CdPbI4 (P3m1) was studied in optB88-vdW+U, where its direction-averaged hole mass m$_h$ (harmonic mean) equals 0.973 m0. Within PBE+D3(BJ), In$_2$Ga$_2$PBi$_3$ (Pmm2, #25) is found to have a calculated band gap E$_g$ of 0.00 eV. Within PET-MAD-S 1.6+D3(BJ) (machine-learned potential), ordered Sc$_{0.375}$In$_{0.125}$Al$_{0.5}$N (R$\bar{3}$m, #166) is found to have an atomic volume of 9.8 A^3/atom. Within DFT-PBE, vacancy-ordered double perovskite Cs$_2$SnCl$_6$ (Fm$\bar{3}$m, #225) (-2% biaxial strain in the (110) plane) (remark: without LO-TO splitting) is found to have an ω$_{max}$(Γ) of 283 cm-1. Experimentally, unstrained Cs2SnCl6 (vacancy-ordered double perovskite, Fm-3m) has a highest zone-centre phonon of 308 cm⁻¹ (powder, Raman spectroscopy). NiAg (P$\bar{6}$m2, #187) was studied in DFT-PBEsol, where its mean carrier speed at the Fermi energy equals 2.790 10⁵ m/s and its maximum atom-resolved spin moment equals 0.267 Bohr magnetons. Within DFT-PBEsol, HfSnS4 (P-3m1) (at 1 GPa) is found to have an electron band mass of 0.42 m0. WMoS2Se2 (P-6m2) (-2% uniaxial strain along [1-100]) was studied in GFN1-xTB (tight binding) (remark: without LO-TO splitting), where its ω$_{max}$(Γ) equals 442 cm-1. Within PBE+D3(BJ), Ag3Sb (Pmm2) (remark: doubtful: it includes the strain energy of another functional's geometry) is found to have a ΔE$_f$ of 0.08 eV/atom. In the lab, it shows a formation enthalpy of 0.841 kJ/mol (298.15 K, solid-state galvanic cell). Within PET-OMat-S (machine-learned potential), V$_4$Hf$_2$C$_5$ (R$\bar{3}$m, #166) (remark: without LO-TO splitting) is found to have an ω$_{max}$(Γ) of 735 cm-1. ordered Ge$_{0.5}$Si$_{0.5}$O$_2$ (Cmmm, #65) (+4.5% shear strain between [001] and [010]) was studied in HSE06@PBE, where its calculated band gap E$_g$ equals 4.59 eV. Within PBE+U, Gd$_2$Y$_6$Rh$_5$B$_{12}$ (C2/m, #12) is found to have a length of lattice vector a of 28.24 Å, a b-axis lattice constant of 3.637 Å, a lattice parameter c of 7.352 Å and a cell angle beta (conventional cell) of 104.5 deg. CoNi4Si10 (R-3m) (-1.5% uniaxial strain along [0001]) was studied in DFT-r2SCAN, where its strain averaged over the two transverse directions equals 0.326 %. Within PET-MAD-S 1.6 (machine-learned potential), CaZnAsI (Pmm2, #25) is found to have a ΔE$_f$ of -0.89 eV/atom. Within SevenNet-0 (machine-learned potential), Ba$_2$TiPbO$_6$ (P4/mmm, #123) (remark: without LO-TO splitting) is found to have an ω$_{max}$(Γ) of 618 cm-1. Ge2Sb2Se2Te3 (Cm) (+1.5% uniaxial strain along [100]) was studied in DFT-r2SCAN, where its atomic volume equals 30.8 A^3/atom. Ag$_2$AuCl$_3$ (P$\bar{3}$m1, #164) was studied in PBE+D3, where its ΔE$_f$ equals -0.30 eV/atom. Within PET-MAD-S 1.6 (machine-learned potential), ordered Na$_{0.25}$Rb$_{0.75}$H (Pmmm, #47) (Pmm2 order) is found to have an atomic volume of 23.6 A^3/atom. MgFeSn$_2$H$_6$ (Amm2, #38) was studied in rev-vdW-DF2, where its ΔE$_f$ equals 0.28 eV/atom. PbCrO$_3$ (Pm$\bar{3}$m, #221) was studied in PBEsol+U (remark: not the ground state), where its density of states N(E) averaged over approximately E$_F$ ± 0.2 eV equals 0.458 states/eV per atom, its spin polarization near the Fermi level equals 95.73 % and its maximum atom-resolved spin moment equals 2.285 Bohr magnetons. Experimentally, it has an ordered moment of 2.1 μB (cubic perovskite, for Cr). ZrCl2 (Fm-3m) was studied in DFT-PBEsol, where its atomic volume equals 20.1 A^3/atom. In the lab, ZrCl2 (R3m) shows a volume of 21.33 Å³/atom (diffraction). TiSn2SiO8 (P3m1) (at 2 GPa) was studied in PBE+U, where its direction-averaged hole mass m$_h$ (harmonic mean) equals 3.040 m0. HfTi3O8 (Cmmm) was studied in DFT-PBE, where its direction-averaged hole mass m$_h$ (harmonic mean) equals 2.688 m0. Eu$_2$SnTiO$_6$ (P4/mmm, #123) was studied in MACE-MPA-0 (machine-learned potential), where its Hill shear modulus equals 90.80 GPa, its polycrystalline Young's modulus (Hill) equals 229.9 GPa, its elastic stiffness coefficient c$_{11}$ equals 296.6 GPa, its elastic stiffness coefficient c$_{12}$ equals 94.34 GPa, its elastic stiffness coefficient c$_{13}$ equals 96.59 GPa and its elastic stiffness coefficient c$_{33}$ equals 303.9 GPa. ordered Mg$_{0.5}$Zn$_{0.5}$O (P3m1, #156) (+1.6% uniaxial strain along [0001], other dimensions held) was studied in DFT-PBE, where its average nearest-neighbor distance ⟨d$_{NN}$⟩ equals 2.006 Å, its shortest Mg–neighbor distance in the first coordination shell equals 1.994 Å and its maximum first-shell Mg–neighbour separation r$_{max}$ equals 2.016 Å.